Within DFT (r2SCAN), Hf4ZrN5 (I4/m) (+0.8% biaxial strain in the (001) plane) is found to have a perpendicular strain ε⊥ along the (001) normal of -0.319 %.
ordered Mg0.25Zn0.75O (P3m1) ((0001) biaxial strain, ε = +1%) was studied in DFT-LDA, where its conduction-band effective mass equals 0.19 m_e.
Within PBE+D3(BJ), Ga4N3P (Pmm2) is found to have a V/N of 15 Å3/atom.
Sr2LaTaO6 (R-3) was studied in SevenNet-l3i5 (machine-learned potential), where its V/N equals 16 Å3/atom.
Within DFT (PBEsol), MnFePtCo (P4mm) ((100) biaxial strain, ε = -1.2%) (remark: doubtful) is found to have a density of states N(E) averaged over approximately EF ± 0.4 eV of 0.965 states/eV per atom, a maximum local spin moment of 3.133 μ_B, a strain energy Es of 3.731 meV/atom and an average in-plane stress (tensile positive) of -3.892 GPa.
Within DFT (r2SCAN), ScAl2B5P8 (Cm) is found to have a conduction-band effective mass of 0.35 m_e.
A two-dimensional crystal of BiNbS2Se2 was studied in HSE06@PBE (remark: doubtful: the step to a band edge, which was taken from another method's bands, may not hold here), where its ionization potential (IP) equals 5.5 eV.
Within DFT (PBEsol), LaPdFeGe2 (F222) is found to have a density of states N(E) averaged over approximately EF ± 0.4 eV of 0.745 states/eV per atom and a maximum local spin moment of 2.110 μ_B.
Within MACE-MPA-0 (machine-learned potential), Pd2Ni2GeSi3 (Pm) is found to have a V/N of 14 Å3/atom.
Cu3In2AlO6 (C2/m) (+4.5% uniaxial strain along [001]) was studied in PBEsol+D3, where its strain energy Es equals 4.750 meV/atom and its σ_uniaxial (tensile > 0) equals 2.938 GPa.
Within DFT (r2SCAN), Ga2Al2SnO8 (C2/m) is found to have an average distance from the Sn site to its 6 nearest neighbors of 2.049 Å.
Within DFT (r2SCAN), Sn2Si4C5Ge (P3m1) is found to have a density of states N(E) averaged over approximately EF ± 0.4 eV of 0.111 states/eV per atom.
Al4N3As (Pmm2) was studied in DFT (r2SCAN) (remark: doubtful: the k-mesh, or the interpolation on it, may be too coarse), where its density of states N(E) averaged over approximately EF ± 0.2 eV equals 0.099 states/eV per atom.
Experiment gives MgBe2P2 (P-3m1) a = 3.65, c = 6.222 Å (Guinier X-ray powder diffraction). Within DFT-LDA, MgBe2P2 (P-3m1) is found to have a lattice parameter a of 3.601 Å, a lattice constant c of 6.130 Å, a volumetric mass density of 2.516 g/cm3 and a mean nearest-neighbour distance of 2.274 Å.
Within DFT (PBE), ordered Ta1.5Nb1.5Sn (R32) is found to have a V/N of 19 Å3/atom.
Measurements on ZnSe (F-43m) find a C44 of 40.5 GPa (cubic), a Poisson's ratio of 0.28 (sphalerite, CVD material), a longitudinal speed of sound of 4.37 km/s, a transverse speed of sound of 2.46 km/s and a Debye temperature of 275 K (low-temperature limit). Within PBE+U, zinc-blende ZnSe (F-43m) is found to have an elastic stiffness constant C44 of 37.90 GPa, a Hill-averaged Poisson ratio of 0.290, an isotropic aggregate VP of 4.272 km/s, a polycrystalline transverse sound velocity of 2.324 km/s and a Debye temperature derived from elastic moduli of 270.8 K.
NbMoSe2Te2 (P3m1) was studied in DFT-LDA (remark: doubtful: it includes the strain energy of another functional's geometry), where its E_form equals -0.6 eV per atom.
When unstrained Ta3AlC2 (P63/mmc) is measured, the volume is 13.18 Å³/atom (293 K, diffraction). Within DFT (PBE), Ta3AlC2 (P63/mmc) ((0001) biaxial strain, ε = +1%) is found to have a V/N of 14 Å3/atom.
Within DFT (r2SCAN), ScAl3C3 (P63/mmc) (uniaxial strain ∥ [0001]: +1%) is found to have a strain energy Es of 1.072 meV/atom and a σ_uniaxial (tensile > 0) of 3.067 GPa.
Within MACE-MPA-0 (machine-learned potential), VNbO4 (Cmmm) (+2.4% axial strain along [100] at fixed cross-section) is found to have a strain energy Es of 8.100 meV/atom and a σ_uniaxial (tensile > 0) of 9.115 GPa.
ordered ZnSe0.2Te0.8 (I-4) was studied in Stillinger-Weber (force field), where its V/N equals 27 Å3/atom.
Within DFT (PBEsol), AlNbO4 (P21/c) (at 9 GPa) is found to have a V/N of 9 Å3/atom.
CsRbTiCl6 (F-43m) was studied in SevenNet-l3i5 (machine-learned potential), where its modulus of rigidity (Hill average) equals 4.10 GPa, its isotropic Young's modulus in the Voigt–Reuss–Hill (VRH) scheme equals 10.76 GPa, its elastic stiffness constant C11 equals 13.39 GPa, its elastic stiffness constant C12 equals 7.64 GPa, its elastic stiffness constant C44 equals 5.20 GPa and its Hill-averaged Poisson ratio equals 0.312.
Measurements on PtGe (Pnma) find a volume of 16.08 Å³/atom (diffraction). Within DFT (PBE), orthorhombic PtGe is found to have a V/N of 17 Å3/atom.
Within DFT (PBE), SbAuPdSn (P3m1) is found to have a V/N of 22 Å3/atom.
Within DFT (PBEsol), ScMgBiSb (P4/nmm) (in the unit cell of LaMgBiSb) is found to have a density of states N(E) averaged over approximately EF ± 0.2 eV of 0.618 states/eV per atom.
Within PBE+U, Lu2Eu2Ni2C5 (Pmm2) is found to have an E_form of -0.1 eV per atom.
CdHgSTe (P3m1) (+1.6% biaxial strain in the (0001) plane, other dimensions held) was studied in hybrid DFT (HSE06), where its computed bandgap equals 0.0 eV.
Within hybrid DFT (HSE06), W2MoSi6 (C222) ((001) biaxial strain, ε = +1%) is found to have a computed bandgap of 0.3 eV.
Within DFT (PBE), Zn3InGaO6 (R3m) (P = 5 GPa) is found to have a V/N of 12 Å3/atom.
Within DFT (PBEsol), Ba2TiSnO6 (P4/mmm) is found to have a V/N of 13 Å3/atom.
Bi2FeAlO6 (R3) ((0001) biaxial strain, ε = +2%) was studied in vdW-DF-cx (remark: not the ground state), where its maximum local spin moment equals 3.944 μ_B.